Calculated properties

HfV8Mo2W [P3m1] was studied in PET-OMat-S (machine-learned potential), where its V/N equals 15 Å^3/atom.
The (100) surface of Fr4OCl2 [I4/mmm] (14.5 Å film) was studied in DFT-PBEsol, where its electron affinity (EA) equals 1.8 eV.
An Ir_Nb center in C15 NbCo2 (1-in-8 replacement) was studied in DFT-r2SCAN (remark: doubtful), where its M_tot per cell equals 27.46 μB and its maximum local spin moment equals 1.877 μB.
Within TM, a (100)-oriented film of Sr2Pd2Bi3 (around 11 Å in thickness, indices relative to the ordered structure's axes, outermost Bi exchanged for As) (remark: doubtful) is found to have a mean density of states in a window of roughly ±0.2 eV centred on EF of 0.287 states/eV per atom.
Within DFT-r2SCAN, the (010) surface of RbK2Cl3 [Immm] (9.5 Å film) is found to have an electron affinity (EA) of 0.8 eV.
Within MS0, a La_Hf center in HfZr2S4Se2 [P3m1] (1-in-4 replacement) (remark: doubtful: it includes the strain energy of another functional's geometry) is found to have a ΔE_sub of 0.8 eV.
Within DFT-PBEsol, Hf3TiIr2Al16 [I4mm] is found to have a V/N of 17 Å^3/atom.
Within DFT-PBEsol, a Cr_Mo center in MoNiP [Pnma] (1-in-8 replacement) is found to have a mean density of states in a window of roughly ±0.4 eV centred on EF of 0.745 states/eV per atom, a spin polarization near the Fermi level of 3.73 %, a M_tot per cell of 2.781 μB and a maximum local spin moment of 2.138 μB.
Within r2SCAN+SOC, the (100) surface of BaPt2Al2 [P4/nmm] (4.4 Å film) is found to have a mean density of states in a window of roughly ±0.2 eV centred on EF of 0.389 states/eV per atom.
A neutral K_i center in K2InBiCl6 [R3] (periodic cell with 30 atoms) was studied in DFT-r2SCAN, where its calculated largest energy gap near the Fermi level equals 1.949 eV and its calculated HOMO-LUMO gap equals 0.000 eV.
Within DD-RSH-CAM, a Ta_Hf center in HfGaF5 [C2/c] (1-in-4 replacement) (remark: doubtful) is found to have a calculated largest energy gap near the Fermi level of 5.994 eV.
a MgHf4Zr5(101) slab [P4/mmm] (9.3 Å thin film) was studied in DFT-r2SCAN, where its ⟨dNN⟩ equals 3.054 Å, its vertical distance between the film's topmost and bottommost nuclei equals 8.477 Å and its minimum distance between any two atoms equals 2.974 Å.
The (100) surface of Ta2NbWRu2 [Cmmm] (4.4 Å film) was studied in DFT-r2SCAN, where its surface energy γ equals 2.6 J m-2.
Within HISS, a FeCo2(001) slab [C2/m] (4.0 Å thin film) is found to have a net magnetic moment μ of 2.3 μ_B/atom.
A Zn_Co center (site 2 of 3) in NbMoCo4 [P-6m2] (1-in-24 replacement) was studied in DFT-r2SCAN, where its spin polarization near the Fermi level equals -32.33 %, its M_tot per cell equals 42.01 μB and its maximum local spin moment equals 1.822 μB.
Within r2SCAN+rVV10, NbCo2Al3 [P4/mmm] is found to have a mean density of states in a window of roughly ±0.4 eV centred on EF of 0.501 states/eV per atom.
A Cu_Pb center (site 2 of 3) in Pb6STe5 [P-3m1] (1-in-24 replacement) was studied in DFT-PBEsol (remark: doubtful), where its ΔE_sub equals 1.6 eV.
MoRh2 [Pnma] was studied in DFT-PBEsol, where its E_form equals -0.3 eV atom⁻¹.
a MgLa2NbO6(11-20) slab [R-3] (11.4 Å thin film) was studied in SG4, where its ionisation energy equals 3.2 eV.
GeSiC [P1] was studied in DFT-r2SCAN, where its a-axis lattice constant equals 3.368 Å, its cell length b equals 6.097 Å and its c-axis lattice parameter equals 8.992 Å.
The (11-20) surface of InAlAsSb [R3m] (10.8 Å film) was studied in DFT (LDA) (remark: doubtful: it includes the strain energy of another functional's geometry), where its surface energy γ equals 0.6 J m-2.
A neutral Pd vacancy in Rb2PdF3Br [Amm2] (28-atom cell) was studied in MS1, where its calculated largest energy gap near the Fermi level equals 2.141 eV and its calculated HOMO-LUMO gap equals 0.312 eV.
Measurements on SrBi2O4 (C2/m) find a = 19.301, b = 4.356, c = 6.105 Å (X-ray powder diffraction, on the paper's own axes). Within r2SCAN+rVV10, SrBi2O4 [C2/m] is found to have an a-axis lattice constant of 19.22 Å, a cell length b of 4.328 Å and a c-axis lattice parameter of 5.990 Å.
β-LaYbS3 was studied in DFT-PBEsol, where its conduction-band effective mass equals 0.53 m_e.